compound  space group  system  theory  remark  result  lab value
GaInPAs  Pmm2  +2.4% uniaxial strain along [010]  DFT-PBE  -  unit-cell parameter a 4.109 Å; b-axis length 4.237 Å; c-axis lattice parameter 5.819 Å; crystallographic density Dx 4.760 g/cm3; average nearest-neighbor distance 2.496 Å; shortest As nearest-neighbour distance 2.520 Å  -
Mo2WN3  P63/mmc  at 7.5 GPa  DFT-r2SCAN  -  unit-cell parameter a 2.829 Å; c-axis lattice parameter 17.06 Å; crystallographic density Dx 11.73 g/cm3; average nearest-neighbor distance 2.159 Å; shortest N nearest-neighbour distance 2.159 Å; distance from N to its farthest first-shell neighbor 2.180 Å  -
Cd2ZnTe3  I-4m2  -  DFT-PBE  -  unit-cell parameter a 4.571 Å; c-axis lattice parameter 19.48 Å; crystallographic density Dx 5.491 g/cm3; average nearest-neighbor distance 2.780 Å  -
Al10CuPt4  I4/mmm  -1.2% uniaxial strain along [110]  DFT-PBE  -  unit-cell parameter a 4.158 Å; c-axis lattice parameter 29.84 Å; crystallographic density Dx 7.169 g/cm3; average nearest-neighbor distance 2.553 Å; shortest Pt nearest-neighbour distance 2.562 Å; distance from Pt to its farthest first-shell neighbor 2.572 Å  -
α-FeBiO3  -  +2% uniaxial strain along [0001]  DFT-r2SCAN  not the ground state  unit-cell parameter a 5.584 Å; c-axis lattice parameter 14.26 Å; crystallographic density Dx 8.094 g/cm3; average nearest-neighbor distance 2.006 Å; shortest Fe nearest-neighbour distance 1.940 Å; distance from Fe to its farthest first-shell neighbor 2.193 Å  unstrained FeBiO3 (R3c): density = 8.38 g/cm³ (bulk); unstrained FeBiO3 (rhombohedrally distorted perovskite, R3c): a = 3.965 Å (300 K)
PbZnS2  P-6m2  at 0.5 GPa  rev-vdW-DF2  -  unit-cell parameter a 3.874 Å; c-axis lattice parameter 16.89 Å; crystallographic density Dx 5.092 g/cm3; average nearest-neighbor distance 2.462 Å; shortest Zn nearest-neighbour distance 2.240 Å; distance from Zn to its farthest first-shell neighbor 2.240 Å  -
TiHfSiGe  Pmma  -  DFT-PBE  -  unit-cell parameter a 7.636 Å; b-axis length 3.811 Å; c-axis lattice parameter 4.670 Å; crystallographic density Dx 7.992 g/cm3; average nearest-neighbor distance 2.699 Å  -
spinel Co2CuS4  -  -  DFT-PBE  -  unit-cell parameter a 9.479 Å; crystallographic density Dx 4.829 g/cm3; average nearest-neighbor distance 2.255 Å  a = 9.48 Å (spinel (H1_1)), density = 4.84 g/cm³ (carrollite)
CuYLaS4  I4mm  at 15 GPa  DFT-PBEsol  -  unit-cell parameter a 4.034 Å; c-axis lattice parameter 14.89 Å; crystallographic density Dx 5.750 g/cm3; average nearest-neighbor distance 2.403 Å  -
Mn3S2Se  I-4m2  no spin  DFT-PBE  -  unit-cell parameter a 3.559 Å; c-axis lattice parameter 15.57 Å; crystallographic density Dx 5.184 g/cm3; average nearest-neighbor distance 2.170 Å  -
In3GaSbAs3  Pm  -1.5% biaxial strain in the (001) plane  DFT-PBE  -  unit-cell parameter a 7.076 Å; b-axis length 4.297 Å; c-axis lattice parameter 7.672 Å; crystallographic density Dx 5.415 g/cm3; average nearest-neighbor distance 2.609 Å; shortest As nearest-neighbour distance 2.510 Å  -
oP10-FeB4  -  -  DFT-PBEsol  -  unit-cell parameter a 4.469 Å; b-axis length 5.266 Å; c-axis lattice parameter 2.990 Å; crystallographic density Dx 4.676 g/cm3; average nearest-neighbor distance 1.759 Å; shortest Fe nearest-neighbour distance 1.991 Å  a = 4.579, b = 5.298, c = 2.999 Å (orthorhombic Pnnm, single crystal X-ray diffraction, on the paper's own axes)
Cd3PSb  Pmm2  -1% biaxial strain in the (001) plane  DFT-PBEsol  -  unit-cell parameter a 4.250 Å; b-axis length 4.502 Å; c-axis lattice parameter 6.782 Å; crystallographic density Dx 6.270 g/cm3; average nearest-neighbor distance 2.701 Å; shortest Cd nearest-neighbour distance 2.635 Å  -
Nb2SC  Imm2  -  DFT-PBEsol  -  unit-cell parameter a 3.039 Å; b-axis length 3.157 Å; c-axis lattice parameter 10.99 Å; crystallographic density Dx 7.237 g/cm3; average nearest-neighbor distance 2.325 Å  -
Co3Cu5  P-6m2  at 4 GPa  DFT-PBE  -  unit-cell parameter a 4.009 Å; c-axis lattice parameter 7.047 Å; crystallographic density Dx 8.372 g/cm3; average nearest-neighbor distance 2.302 Å; shortest Co nearest-neighbour distance 2.246 Å; distance from Co to its farthest first-shell neighbor 2.612 Å  -
CoFe5Se6  P-3m1  -  DFT-PBE  -  unit-cell parameter a 3.810 Å; c-axis lattice parameter 15.18 Å; crystallographic density Dx 7.068 g/cm3; average nearest-neighbor distance 2.493 Å  -
GaRhLi2  F-43m  -  DFT-PBEsol  -  unit-cell parameter a 5.914 Å; crystallographic density Dx 5.988 g/cm3; average nearest-neighbor distance 2.561 Å; shortest Li nearest-neighbour distance 2.561 Å; distance from Li to its farthest first-shell neighbor 2.561 Å  a = 6.032 Å (diffraction)
Fe2Mo2NbSc  Imm2  -  DFT-PBEsol  -  unit-cell parameter a 5.040 Å; b-axis length 5.158 Å; c-axis lattice parameter 6.870 Å; crystallographic density Dx 8.210 g/cm3; average nearest-neighbor distance 2.611 Å; shortest Nb nearest-neighbour distance 2.870 Å  -
ZrO2  Pca21  +1% biaxial strain in the (100) plane  DFT-PBE  -  unit-cell parameter a 5.289 Å; b-axis length 5.153 Å; c-axis lattice parameter 5.181 Å; crystallographic density Dx 5.797 g/cm3; average nearest-neighbor distance 2.088 Å; shortest O nearest-neighbour distance 2.058 Å  ZrO2 (Pca21): a = 5.26, b = 5.068, c = 5.077 Å (diffraction, on the paper's own axes); unstrained ZrO2 (α, P21/c): density = 5.68 g/cm³
MoW3S8  Pmm2  +1.6% biaxial strain in the (010) plane  PBE+D3(BJ)  -  unit-cell parameter a 3.204 Å; b-axis length 12.07 Å; c-axis lattice parameter 5.549 Å; crystallographic density Dx 6.997 g/cm3; average nearest-neighbor distance 2.415 Å; shortest W nearest-neighbour distance 2.409 Å  -
ZnCdSeTe  Pmm2  -2% biaxial strain in the (001) plane  DFT (LDA)  -  unit-cell parameter a 4.113 Å; b-axis length 4.161 Å; c-axis lattice parameter 6.156 Å; crystallographic density Dx 6.058 g/cm3; average nearest-neighbor distance 2.511 Å; shortest Se nearest-neighbour distance 2.443 Å  -
Al10CoMo  R-3  -  DFT-PBEsol  -  unit-cell parameter a 4.881 Å; c-axis lattice parameter 25.86 Å; crystallographic density Dx 3.966 g/cm3; average nearest-neighbor distance 2.660 Å; shortest Mo nearest-neighbour distance 2.713 Å; distance from Mo to its farthest first-shell neighbor 2.818 Å  -
AlCo  R-3m  no spin  DFT-PBE  -  unit-cell parameter a 2.697 Å; c-axis lattice parameter 11.64 Å; crystallographic density Dx 5.833 g/cm3; average nearest-neighbor distance 2.488 Å  AlCo (B2, Pm-3m): density = 6.14 g/cm³ (from lattice parameters)
SnAl2CdO6  P-3m1  +1.5% biaxial strain in the (0001) plane  r²SCAN+D3(BJ)  -  unit-cell parameter a 3.201 Å; crystallographic density Dx 5.567 g/cm3; average nearest-neighbor distance 1.912 Å; shortest Al nearest-neighbour distance 1.697 Å; distance from Al to its farthest first-shell neighbor 1.902 Å  -
CoIn2Na3O6  C2/m  -  DFT-r2SCAN  -  unit-cell parameter a 5.427 Å; b-axis length 9.398 Å; c-axis lattice parameter 5.655 Å; crystallographic density Dx 5.511 g/cm3; average nearest-neighbor distance 2.104 Å; lattice angle β of the conventional cell 108.6 deg  -
Al5NiTi2  P2  -  DFT-PBEsol  -  unit-cell parameter a 4.743 Å; b-axis length 5.542 Å; c-axis lattice parameter 4.801 Å; crystallographic density Dx 3.992 g/cm3; average nearest-neighbor distance 2.668 Å; lattice angle β of the conventional cell 107.5 deg  -
Zn2CdS3  P3m1  +2.4% biaxial strain in the (0001) plane  DFT-PBE  -  unit-cell parameter a 4.047 Å; c-axis lattice parameter 9.635 Å; crystallographic density Dx 4.124 g/cm3; average nearest-neighbor distance 2.397 Å; shortest S nearest-neighbour distance 2.349 Å; distance from S to its farthest first-shell neighbor 2.561 Å  -
Cu4ICl3  P-43m  -2% biaxial strain in the (111) plane  DFT-r2SCAN  -  unit-cell parameter a 5.498 Å; crystallographic density Dx 4.877 g/cm3; average nearest-neighbor distance 2.342 Å; shortest I nearest-neighbour distance 2.541 Å; distance from I to its farthest first-shell neighbor 2.567 Å; relative change in the (111) interplanar spacing 2.189 %  -
GaInN2  P-4m2  +4.5% uniaxial strain along [001]  DFT-PBEsol  -  unit-cell parameter a 3.283 Å; c-axis lattice parameter 4.999 Å; crystallographic density Dx 6.552 g/cm3; average nearest-neighbor distance 2.022 Å; shortest Ga nearest-neighbour distance 1.979 Å; distance from Ga to its farthest first-shell neighbor 1.979 Å  -
WTiSi4  Amm2  -3.6% biaxial strain in the (001) plane  DFT-r2SCAN  -  unit-cell parameter a 3.711 Å; b-axis length 3.250 Å; c-axis lattice parameter 13.64 Å; crystallographic density Dx 6.944 g/cm3; average nearest-neighbor distance 2.485 Å; shortest W nearest-neighbour distance 2.571 Å  -
AlIn3P2As2  R3m  -0.75% uniaxial strain along [1-100]  DFT-PBE  -  unit-cell parameter a 4.191 Å; c-axis lattice parameter 41.35 Å; crystallographic density Dx 4.595 g/cm3; average nearest-neighbor distance 2.543 Å; shortest In nearest-neighbour distance 2.571 Å; distance from In to its farthest first-shell neighbor 2.683 Å  -
Ti2ZrN3  Immm  -  DFT-r2SCAN  -  unit-cell parameter a 3.088 Å; b-axis length 4.383 Å; c-axis lattice parameter 9.274 Å; crystallographic density Dx 6.059 g/cm3; average nearest-neighbor distance 2.136 Å; shortest Zr nearest-neighbour distance 2.191 Å  -